How well do first-principles methods describe Rb3Nb2AsSe11 (Cc)?

Volume: calculated: revPBE 35.46 Å³/atom; revTPSS 30.43 Å³/atom; DFT-r2SCAN 30.54 Å³/atom; HSE06+D3 27.21 Å³/atom; PBE0 31.27 Å³/atom; DFT-PBE 31.91 Å³/atom; DFT-PBEsol 28.72 Å³/atom; MS2 30.16 Å³/atom; DFT-HSE06 30.9 Å³/atom; rev-vdW-DF2 28.99 Å³/atom; PBE+D3 28.45 Å³/atom; AM05 30.59 Å³/atom; r2SCAN+D4 29.63 Å³/atom; DFT (LDA) 26.82 Å³/atom | expt.: 29.12 Å³/atom (diffraction)